NiMoCl6 (space group #5) | r2SCAN+U | formation enthalpy: -1.0 eV atom⁻¹
Re3Fe (space group #194) | r2SCAN meta-GGA | calculated VBM–CBM gap: 0.0 eV
Na2TlBi (space group #225) | HSE06 hybrid DFT | calculated min. direct gap: 0.46 eV
RbTl2Bi3Te6 (space group #164) | r2SCAN+rVV10 | net spin moment: 0.0 μB/atom
Na6AgCl8 (space group #225) | r2SCAN meta-GGA | volume: 23 Å^3/atom
TiPtGa (space group #194) | DFT (PBE) | bulk modulus B: 162 GPa
Na2TaNbO6 (space group #146) | PBEsol, Reuss's bound at 300 K | PBEsol-calculated K_Reuss at 300 K: 66.7 GPa
(SO2)(SOF2) (space group #1) | r2SCAN+D4 | volume: 17 Å^3/atom
Gd2NHCl2 (space group #115) | DFT (PBE) | volume: 20 Å^3/atom
NaZnSb (sodium zinc antimonide) (space group #129) | r2SCAN+rVV10 | net spin moment: 0.0 μB/atom
AlBN2 (space group #33) | r2SCAN meta-GGA | D_calc: 3.43 g/cm³ | formation energy with respect to competing phases: 237 meV atom⁻¹ | cohesive energy: 6.11 eV atom⁻¹
Cs2PtO4 (space group #139) | r2SCAN+rVV10 | formation enthalpy: -0.9 eV atom⁻¹
CaCd2 (space group P6/mmm) | r2SCAN meta-GGA | calculated VBM–CBM gap: 0.0 eV
Ti2Nb2S5 (space group #160) | r2SCAN+D4 | D_calc: 4.95 g/cm³ | formation energy with respect to competing phases: 66 meV atom⁻¹ | DOS(EF): 0.35 per eV per atom
Lu4(CN2)3Cl6 (space group #5) | DFT (PBE) | net spin moment: 0.0 μB/atom
CsGaS2 (space group #23) | r2SCAN+rVV10 | volume: 39 Å^3/atom [lab value: CsGaS2 (C2/c): volume 30.83 Å³/atom (diffraction)]
PbCr2O4 (space group #227) | r2SCAN+U | maximum atomic magnetic moment μ_max: 2.53 Bohr magnetons | saturation magnetization: 0.79 T | magnetic energy difference ΔE = E_other − EFM (lowest-energy other order): 8 meV per magnetic atom
NaV2O5 (space group #12) | r2SCAN+U | formation enthalpy: -2.4 eV atom⁻¹
Sc2B3C (space group #25) | r2SCAN+rVV10 | calculated VBM–CBM gap: 0.0 eV
Ti4TaNb5 (space group P4/mmm) | DFT (PBE) | G-modulus: 18 GPa | elastic modulus: 51 GPa
Zr5CuSn3 (space group #193), pair: Cu Sn | PET-MAD, in a cluster expansion on structures that the potential relaxed and DFT didn't | antisite fraction at 1000 K from an MLIP-based cluster expansion: 0.0 % | ordering energy ΔE_ord (CE trained on ML potential energies): 131 meV atom⁻¹
TlPaS3 (space group #221), gap: HSE06, wavelength: 589, thickness: 500 | r2SCAN+rVV10 with independent particles and HSE06's gap | electronic contribution to the relative permittivity at the independent-particle level: 7.80
La5Sb3As (space group #193) | DFT-LDA | D_calc: 7.29 g/cm³ | DOS(EF): 1.09 per eV per atom
YCr2Ge2 (space group I4/mmm) | DFT (PBE) | maximum atomic magnetic moment μ_max: 2.33 Bohr magnetons | saturation magnetization: 0.00 T | absolute spin polarisation at the Fermi level: 0.0 % | magnetic energy difference ΔE = E_other − EFM (lowest-energy other order): -231 meV per magnetic atom